Computed values

With PBEsol, we obtain for cubic perovskite barium titanium oxide a lowest optical phonon at the zone centre (negative if imaginary) of -198.7 cm⁻¹, a mean electronic relative permittivity of 6.802, a long-wavelength refractive index (mean over directions) of 2.608 and a birefringence (extraordinary less ordinary index) of 0.000. When it is measured, the refractive index is 2.4 (cubic, single crystal, approximate, above Curie point, interferometry). When BaTiO3 (tetragonal perovskite, P4mm) is measured, the electronic permittivity is 5.3 (single crystal, ellipsometry). When BaTiO3 (tetragonal, P4mm) is measured, the size of the birefringence is 0.055 (single crystal, at 589 nm, 298 K, optically negative, nc < na).
Calculations on full-Heusler AlTaFe2 with PBEsol yield an energy of formation of -0.5 eV per atom.
With PBEsol, we obtain for LaAg (Pm-3m, cubic) (remark: without LO-TO splitting) a top optical phonon of 104 cm⁻¹.
With LDA, we obtain for MnCoNi2 (C2/m, monoclinic) a density of states within about 0.2 eV of the Fermi level of 1.595 states/eV per atom, a mean Fermi velocity of 2.111 10⁵ m/s, a spin polarisation near the Fermi level of -17.33 % and a largest spin moment on one atom of 0.592 μB.